Simulation summary

SrPtSeO6 in P312, no. 149 by r²SCAN → static dielectric constant ε_0 9.2
Rb2Ca2SbBi in P4mm, +3% uniaxial strain along [100] by GGA-PBEsol (remark: doubtful) → static dielectric constant ε_0 12.9
scheelite-type LuVO4 in I41/a by r²SCAN → static dielectric constant ε_0 15.9
Rb2Li2Cd2Se3S in C2 by r²SCAN → static dielectric constant ε_0 10.3
SrCd2F6 in P-31m by r²SCAN+D3(BJ) → static dielectric constant ε_0 8.7
CsSrCO3F in P-6m2, -0.75% biaxial strain in the (11-20) plane by GGA-PBEsol → static dielectric constant ε_0 7.2
Cs2SrH4 in I4/mmm, no. 139 by GGA-PBEsol → static dielectric constant ε_0 12.7
PdF4 in Fdd2, no. 43, +2.4% biaxial strain in the (001) plane by r²SCAN (remark: doubtful) → static dielectric constant ε_0 5.1
BaGeAs2O8 in C2/m, no. 12, -2% biaxial strain in the (001) plane by GGA-PBEsol → static dielectric constant ε_0 11.2
BaWSe4 in I4_1/amd, no. 141 by r²SCAN (remark: doubtful) → static dielectric constant ε_0 9.7
Ca3AlO4F in I4/mcm, no. 140 by r²SCAN → static dielectric constant ε_0 26.7
NaAlH4 in Cmcm, on the lattice of NaGaH4 by GGA-PBEsol → static dielectric constant ε_0 6.8
ordered Cs1.5Rb0.5Se in P-4m2, no. 115 by GGA-PBEsol → static dielectric constant ε_0 6.7
LuSb2O4Cl in P4/mmm, no. 123, +2.4% biaxial strain in the (100) plane by GGA-PBEsol (remark: doubtful: two programs disagree under PBEsol) → static dielectric constant ε_0 45.7
KH2N in P21/m by r²SCAN → static dielectric constant ε_0 11.4
GeO2 in Pna21, +1% uniaxial strain along [100] by GGA-PBEsol → static dielectric constant ε_0 5.5; vs expt.: unstrained GeO2 (P42/mnm): static permittivity = 14.5 (single crystal, in the basal plane, infrared reflectance)